Calculated properties

| Formula | Symmetry | System | Method | Remark | Result | measured |
|---|---|---|---|---|---|---|
| BSe | - | nanosheet | rVV10 | - | calculated band-gap energy 2.61 eV | - |
| Tl2Ag2SeS | P21/m | 2 + 2 superlattice | r2SCAN | doubtful | CBM effective mass 0.19 m₀ | - |
| FeCo₂Ir₂ZnGa₂ | P4/mmm | m/n superlattice, m = 2, n = 2 | PBEsol | - | density of states N(E) averaged over approximately EF ± 0.4 eV 0.521 states/eV per atom; spin polarization P close to the Fermi level -8.38 %; max. atomic spin moment ms 2.831 μ_B; orbital magnetic moment μL of the most magnetic species 0.064 μ_B; arithmetic mean of the Voigt and Reuss shear moduli 100.2 GPa; E_VRH 262.1 GPa | - |
| Co2Ni2SnSi | Pmc21 | 1 + 1 superlattice | MS1 | doubtful: it includes the strain energy of another functional's geometry | ΔHf -0.23 eV per atom | - |
| Cu₄NiAg | Amm2 | - | PET-OMat-S (machine-learned potential) | - | bulk elastic modulus 141 GPa | - |
| monoclinic Cu₂SnS₃ | - | - | PBEsol | - | average distance from Sn to its 4 nearest neighbors 2.466 Å | - |
| TiMgGa | P63/mmc | - | r2SCAN | - | C33 194.7 GPa; C44 77.88 GPa; Poisson's ratio νH in the Hill approximation 0.220; isotropic aggregate VP 6.164 km s⁻¹; polycrystalline transverse sound velocity 3.694 km s⁻¹; elastic Debye temperature θD 473.3 K | - |
| HfZrZnN | Amm2 | 1 + 1 superlattice | PET-OMat-S (machine-learned potential) | - | bulk elastic modulus 138 GPa | - |
| 2H-GaP | - | - | r2SCAN | - | bulk elastic modulus 89 GPa | GaP (F-43m): bulk modulus = 88.7 GPa |
| Ta2Cr3Co | R-3m | - | r2SCAN | doubtful: it includes the strain energy of another functional's geometry | ΔHf 0.04 eV per atom | - |
| Sn₂Ge₂SSe₃ | Pm | m/n superlattice, m = 4, n = 4 | r2SCAN+rVV10 | - | CBM effective mass 0.29 m₀ | - |
| Cs₃Rb₃TeSe₅ | P31m | m/n superlattice, m = 1, n = 1 | r2SCAN | - | median optical excitation energy 6.017 eV | - |
| Co2PtPdCu2 | P-4m2 | - | MACE-MPA-0 (machine-learned potential) | - | highest zone-center phonon frequency of the computed cell 248.8 cm⁻¹ | - |
| LaGaTeSe | Pm | m/n superlattice, m = 2, n = 2 | r2SCAN | - | onset of the high-absorption region (α ≥ 10/μm) 1.954 eV; R at 589 nm 43.42 %; real part of the complex refractive index at 589 nm 4.684; extinction coefficient k at 589 nm 0.900; real part of the complex refractive index at 193 nm 1.260; extinction coefficient k at 193 nm 2.327 | - |
| Na₂GeO₃ | Cmc2₁ | - | PBEsol | - | hole effective mass mh* harmonically averaged over directions 3.300 m₀ | - |
| Ta₂Zn₃Pt₃ | Pmm2 | m/n superlattice, m = 1, n = 1 | HISS | - | density of states N(E) averaged over approximately EF ± 0.4 eV 0.399 states/eV per atom | - |
| Mg2Cd2Hg2S4TeSe | Cm | 2 + 2 superlattice | HSE06 | - | CBM effective mass 0.16 m₀ | - |
| RbO | Cmce | - | PBEsol | - | median optical excitation energy 9.342 eV | - |
| TaMoMnGe | F-43m | - | PET-OMat-S (machine-learned potential) | - | Poisson's ratio νH in the Hill approximation 0.343; isotropic aggregate VP 4.841 km s⁻¹; polycrystalline transverse sound velocity 2.367 km s⁻¹; elastic Debye temperature θD 321.1 K | - |
| Sc₄Hf₂TlIn | P4/mmm | m/n superlattice, m = 3, n = 3 | r2SCAN | - | density 7.755 g cm⁻³; average nearest-neighbour interatomic distance 3.128 Å; cell parameter a 3.308 Å; c lattice constant 50.26 Å; average distance from In to its 12 nearest neighbors 3.175 Å; average distance from Tl to its 12 nearest neighbors 3.186 Å | - |
| Mn₂Co₂SiGe | P-3m1 | m/n superlattice, m = 2, n = 2 | PBEsol | - | density of states N(E) averaged over approximately EF ± 0.4 eV 0.798 states/eV per atom; spin polarization P close to the Fermi level -15.02 %; max. atomic spin moment ms 2.412 μ_B; MAE per atom (> 0 for easy axis) -0.026 meV atom⁻¹; magnetocrystalline anisotropy energy per unit volume (positive values favor an easy axis) -0.373 MJ/m³; orbital magnetic moment μL of the most magnetic species 0.013 μ_B | - |
| TiWMn | I4mm | - | RPA@r2SCAN | - | ΔHf -0.12 eV per atom | - |
| EuFCl | P4/nmm | - | PBEsol | - | cell parameter a 4.010 Å; c lattice constant 6.903 Å; density 6.176 g cm⁻³; average nearest-neighbour interatomic distance 2.646 Å; average distance from F to its 4 nearest neighbors 2.471 Å | a = 4.118 Å (PbFCl type) |
| LaSc₃P₄ | Cmmm | - | MACE-MPA-0 (machine-learned potential) | - | elastic Debye temperature θD 462.1 K | - |